Calculated properties

ordered W₀.₅Mo₀.₅Sb [P-6m2] by GGA-PBE -> lattice parameter a 3.571 angstrom, c-axis length 7.255 angstrom, crystal density 10.85 g/cm³, mean nearest-neighbor separation 2.744 angstrom, shortest interatomic contact 2.743 angstrom
CuSeO₄ [Cmcm] by GGA-PBEsol -> highest spin moment of any atom 0.634 μ_B; vs experiment: CuSeO4 (Pnma): ordered moment 0.9 μB (for Cu, 7.2 K)
IrO2 [P42/mnm] by GGA-PBE -> N(E) within ~0.2 eV of E_F 0.476 states/eV per atom
ordered Ge₀.₁₂₅Si₀.₈₇₅ [R3m], Mg at the Si position (site 1 of 7), 1 in every 28 substituted by PBEsol0 (remark: doubtful) -> net spin magnetization integrated over the cell 0.500 μ_B, highest spin moment of any atom 0.073 μ_B
NaCl, slab cut parallel to the (001) plane, about 14 Å thick, with potassium in place of the outermost sodium by GGA-PBEsol -> mean nearest-neighbor separation 2.802 angstrom, distance between the outermost atomic planes 11.72 angstrom, substituent–host nearest-neighbor distance in the film 2.809 angstrom
NaBiS₂ [R-3m] by MACE-MPA-0 (machine-learned potential) -> mean atomic volume 24.5 A^3/atom
(100)-oriented tetragonal ZrOS surface [P4/nmm], 9.0 Å thick film by GGA-PBEsol -> EA 4.37 eV
(100)-oriented TiFeB₂ surface [Pmn2₁], 6.0 Å thick film by GGA-PBE (remark: not the ground state) -> electron work function 4.29 eV
TiWMoC₂ [R3m], neutral C vacancy (next to 3 Mo and 3 W), 35-atom supercell by GGA-PBEsol -> N(E) within ~0.4 eV of E_F 0.540 states/eV per atom
SiS2 [P21/c], sheet, 2 layers by PBE+D3(BJ) -> hole conductivity effective mass (directional harmonic mean) 1.190 m_e
H2CdO2 [P-3m1], sheet, 4 layers by HSE06@PBE -> calculated minimum direct band gap 3.511 eV
ordered Cs₀.₅K₀.₅BiO₃ [Fm-3m] by GGA-PBEsol -> crystal density 7.285 g/cm³, mean nearest-neighbor separation 2.315 angstrom, lattice parameter a 8.552 angstrom, mean interatomic distance between cesium and its 12 nearest neighbouring atoms 3.023 angstrom, mean interatomic distance between potassium and its 12 nearest neighbouring atoms 3.023 angstrom
(100)-oriented AgAuS surface [Cmcm], 8.9 Å thick film by HSE06@PBE -> calculated minimum direct band gap 1.829 eV
AuCd3 [Pm-3m], (111) surface, 7.4 Å film by revPBE -> calculated band-gap energy 0.00 eV
TiNbRu4Al2 [R-3m], Ta substituting for Nb, 1 in 4 by r²SCAN -> N(E) within ~0.4 eV of E_F 0.452 states/eV per atom
ordered Zn₀.₇₅Cd₀.₂₅S₀.₇₅Se₀.₂₅ [Amm2] by GGA-PBE -> calculated band-gap energy 1.01 eV
FeNiB₂ [Pmn2₁] by revPBE -> mean atomic volume 8.0 A^3/atom
In₅GaPAs₅ [P3m1], Ge at the As position (site 2 of 5), 1 in every 15 substituted by GGA-PBEsol -> calculated energy of the lowest unoccupied state relative to the highest occupied state 0.000 eV
VNbO₄ [Imm2] by GGA-PBEsol -> N(E) within ~0.4 eV of E_F 0.306 states/eV per atom, spin polarization ratio near the Fermi energy 63.80 %, highest spin moment of any atom 1.149 μ_B
(110)-oriented CuInTe₂ surface [I-42d], 6.7 Å thick film by GGA-PBEsol -> calculated band-gap energy 0.50 eV; vs experiment: bulk CuInTe2 (I-42d): band gap 1.06 eV
ordered Ba₀.₅Sr₀.₅NbO₃ [Fm-3m], neutral O interstitial, vs. pure elements, 30 atoms/cell by MACE-MPA-0 (machine-learned potential) -> E_form -1.93 eV
(11-20)-oriented anti-CdCl2-type Cs₂O surface, 8.2 Å thick film by optB88-vdW (remark: doubtful: it includes the strain energy of another functional's geometry) -> E_surf 0.35 J/m2
CrTaSe4 [Pmn21], sheet, 1 layer by GGA-PBE -> electron work function 5.19 eV
Pt8Ge3Si5 [Pm], neutral Ge vacancy (next to 2 Ge and 6 Pt), 32-atom cell, from the pure elements by GGA-PBEsol (remark: doubtful: it includes the strain energy of another functional's geometry) -> E_form 0.84 eV
WSTe [P3m1], neutral Te interstitial, 36-atom supercell by r²SCAN -> N(E) within ~0.4 eV of E_F 0.075 states/eV per atom
Cd₂MnS₃ [P3m1] by r²SCANh (remark: not the ground state) -> calculated largest gap near E_F 1.735 eV, calculated energy of the lowest unoccupied state relative to the highest occupied state 1.735 eV, highest spin moment of any atom 4.490 μ_B
CuAl2-type Zr₂Rh, neutral Rh vacancy, Rh-rich environment, 24 atoms per supercell by LDA (remark: doubtful: it includes the strain energy of another functional's geometry) -> E_form 3.36 eV
beta-Ga2Se3 [Cc] by PET-OMat-S (machine-learned potential) -> heat of formation -0.58 eV atom⁻¹; vs experiment: Ga2Se3 (phase not stated): formation enthalpy -406 kJ/mol
TaMoSSe₃ [P3m1] by PBE+D3(BJ) -> heat of formation -0.84 eV atom⁻¹
NbO [Pm-3m], Ta substituting for Nb, 1 in 12 by GGA-PBEsol -> N(E) within ~0.4 eV of E_F 0.387 states/eV per atom
Pd₄S [P-42₁c], O at the S position, 1 in every 8 substituted by GGA-PBEsol -> N(E) within ~0.4 eV of E_F 0.626 states/eV per atom
(100)-oriented LaTiSi₂ surface [Pmn2₁], 5.6 Å thick film by PET-MAD-S 1.6 (machine-learned potential) -> E_surf 1.14 J/m2